Calculations on Y<sub>4</sub>SbTe<sub>3</sub> (No. 221) with r2SCAN+rVV10 (remark: metallic, and in good metals electrons carry most of the heat) yield a κ<sub>e</sub> at 300 K (Wiedemann–Franz, r2SCAN) of 21 W m⁻¹ K⁻¹, a ratio of bulk modulus to shear modulus of 2.06, a compressional wave velocity of 4.29 km/s, a v<sub>t</sub> of 2.33 km/s, a mean acoustic wave velocity of 2.60 km/s, a Debye temperature of 252 K and a minimum lattice thermal conductivity κ<sub>min</sub> of 0.53 W m⁻¹ K⁻¹.

With r2SCAN meta-GGA, we obtain for ZrRh4Zn2Al (P4/mmm) (remark: metallic, and in good metals electrons carry most of the heat) an electronic contribution to the thermal conductivity at 300 K (Wiedemann–Franz law) of 84 W m⁻¹ K⁻¹, a ratio of bulk modulus to shear modulus of 2.28, a compressional wave velocity of 5.71 km/s, a v<sub>t</sub> of 3.01 km/s, a mean acoustic wave velocity of 3.36 km/s, a Debye temperature of 413 K and a minimum lattice thermal conductivity κ<sub>min</sub> of 1.1 W m⁻¹ K⁻¹.

With r2SCAN meta-GGA, we obtain for LaNi2Ir3 (P6/mmm) (remark: metallic, and in good metals electrons carry most of the heat) an electronic contribution to the thermal conductivity at 300 K (Wiedemann–Franz law) of 30 W m⁻¹ K⁻¹, a ratio of bulk modulus to shear modulus of 2.37, a compressional wave velocity of 4.85 km/s, a v<sub>t</sub> of 2.52 km/s, a mean acoustic wave velocity of 2.82 km/s, a Debye temperature of 332 K and a minimum lattice thermal conductivity κ<sub>min</sub> of 0.86 W m⁻¹ K⁻¹.

With r2SCAN meta-GGA, we obtain for WP2 (C2/m) (remark: metallic, and in good metals electrons carry most of the heat) an electronic contribution to the thermal conductivity at 300 K (Wiedemann–Franz law) of 15 W m⁻¹ K⁻¹, a ratio of bulk modulus to shear modulus of 1.59, a compressional wave velocity of 6.30 km/s, a v<sub>t</sub> of 3.69 km/s, a mean acoustic wave velocity of 4.09 km/s, a Debye temperature of 497 K and a minimum lattice thermal conductivity κ<sub>min</sub> of 1.3 W m⁻¹ K⁻¹. When WP2 (orthorhombic Cmc2_1, Cmc21) is measured, the Debye temperature is 564 K (single crystal, calorimetric, heat capacity).

Calculations on Pd2PrAs2 (I4/mmm, #139) with r2SCAN meta-GGA (remark: metallic, and in good metals electrons carry most of the heat) yield an electronic contribution to the thermal conductivity at 300 K (Wiedemann–Franz law) of 22 W m⁻¹ K⁻¹, a ratio of bulk modulus to shear modulus of 2.84, a compressional wave velocity of 4.41 km/s, a v<sub>t</sub> of 2.16 km/s, a mean acoustic wave velocity of 2.42 km/s, a Debye temperature of 269 K and a minimum lattice thermal conductivity κ<sub>min</sub> of 0.68 W m⁻¹ K⁻¹.

With r2SCAN meta-GGA, we obtain for ScHf<sub>2</sub>N<sub>3</sub> (No. 164) (remark: metallic, and in good metals electrons carry most of the heat) an electronic contribution to the thermal conductivity at 300 K (Wiedemann–Franz law) of 50 W m⁻¹ K⁻¹, a ratio of bulk modulus to shear modulus of 1.40, a compressional wave velocity of 6.84 km/s, a v<sub>t</sub> of 4.14 km/s, a mean acoustic wave velocity of 4.58 km/s, a Debye temperature of 604 K and a minimum lattice thermal conductivity κ<sub>min</sub> of 1.7 W m⁻¹ K⁻¹.

With r2SCAN meta-GGA, we obtain for NbIr (P4/mmm) (remark: metallic, and in good metals electrons carry most of the heat) an electronic contribution to the thermal conductivity (WF law, PBEsol with SOC, 300 K) of 43 W m⁻¹ K⁻¹, a ratio of bulk modulus to shear modulus of 2.53, a compressional wave velocity of 5.31 km/s, a v<sub>t</sub> of 2.70 km/s, a mean acoustic wave velocity of 3.03 km/s, a Debye temperature of 359 K and a minimum lattice thermal conductivity κ<sub>min</sub> of 0.95 W m⁻¹ K⁻¹.

Calculations on V3Si2 (P4/mbm) with r2SCAN meta-GGA (remark: metallic, and in good metals electrons carry most of the heat) yield an electronic thermal conductivity at 300 K from the Wiedemann–Franz law (PBEsol) of 11 W m⁻¹ K⁻¹, a ratio of bulk modulus to shear modulus of 1.39, a compressional wave velocity of 8.17 km/s, a v<sub>t</sub> of 4.95 km/s, a mean acoustic wave velocity of 5.47 km/s, a Debye temperature of 692 K and a minimum lattice thermal conductivity κ<sub>min</sub> of 1.8 W m⁻¹ K⁻¹.

With r2SCAN meta-GGA, we obtain for MoAlB MAB phase (No. 63) (remark: metallic, and in good metals electrons carry most of the heat) an electronic contribution to the thermal conductivity at 300 K (Wiedemann–Franz law) of 34 W m⁻¹ K⁻¹, a ratio of bulk modulus to shear modulus of 1.46, a compressional wave velocity of 8.20 km/s, a v<sub>t</sub> of 4.91 km/s, a mean acoustic wave velocity of 5.43 km/s, a Debye temperature of 716 K and a minimum lattice thermal conductivity κ<sub>min</sub> of 2.0 W m⁻¹ K⁻¹. As measured, MoAlB (Cmcm) has a mean speed of sound of 5.364 km/s (layered orthorhombic MoAlB, ceramic, 300 K, resonant ultrasound spectroscopy) and a Debye temperature of 675.7 K (layered orthorhombic MoAlB, ceramic, calorimetric, relaxation calorimetry).

With r2SCAN meta-GGA, we obtain for LaIr2Si2 (P4/nmm) (remark: metallic, and in good metals electrons carry most of the heat) an electronic contribution to the thermal conductivity at 300 K (Wiedemann–Franz law) of 15 W m⁻¹ K⁻¹, a ratio of bulk modulus to shear modulus of 2.52, a compressional wave velocity of 4.96 km/s, a v<sub>t</sub> of 2.53 km/s, a mean acoustic wave velocity of 2.83 km/s, a Debye temperature of 324 K and a minimum lattice thermal conductivity κ<sub>min</sub> of 0.82 W m⁻¹ K⁻¹.

With r2SCAN meta-GGA, we obtain for Ti<sub>5</sub>Sn (No. 65) (remark: metallic, and in good metals electrons carry most of the heat) an electronic contribution to the thermal conductivity at 300 K (Wiedemann–Franz law) of 8.8 W m⁻¹ K⁻¹, a ratio of bulk modulus to shear modulus of 1.89, a compressional wave velocity of 5.87 km/s, a v<sub>t</sub> of 3.27 km/s, a mean acoustic wave velocity of 3.64 km/s, a Debye temperature of 414 K and a minimum lattice thermal conductivity κ<sub>min</sub> of 1.0 W m⁻¹ K⁻¹.

Calculations on YNiGa (No. 62) with r2SCAN meta-GGA (remark: metallic, and in good metals electrons carry most of the heat) yield an electronic contribution to the thermal conductivity at 300 K (Wiedemann–Franz law) of 15 W m⁻¹ K⁻¹, a ratio of bulk modulus to shear modulus of 3.23, a compressional wave velocity of 4.54 km/s, a v<sub>t</sub> of 2.13 km/s, a mean acoustic wave velocity of 2.39 km/s, a Debye temperature of 273 K and a minimum lattice thermal conductivity κ<sub>min</sub> of 0.72 W m⁻¹ K⁻¹.